DFT results

Mg2TiO4 [P-3m1] by CAM-B3LYP -> calculated band gap 9.4 eV
Al1 B2 In1 N4 [No. 25] by HSE -> calculated band gap 3.6 eV
Se3 Y2 [No. 12] by vdW-DF-cx -> calculated band gap 1.2 eV
A15 V3Pt [No. 223] by BLYP -> calculated band gap 0.0 eV; vs lab value: band gap = 0 eV (a metal, no gap)